First-principles data

formula	symmetry	functional	result	expt.
double perovskite Ba2FeMoO6	Fm-3m, No. 225	WC	density of states within about 0.2 eV of the Fermi level 0.208 states/eV per atom; spin polarisation near the Fermi level -100 %; largest spin moment on one atom 3.568 μB	ordered moment 4.1 μB (for Fe, give or take 0.1, at 10 K, by neutron diffraction, on a powder)
PtAg	P63/mmc, No. 194	PET-OMat-S (machine-learned potential)	energy of formation -0.05 eV per atom	-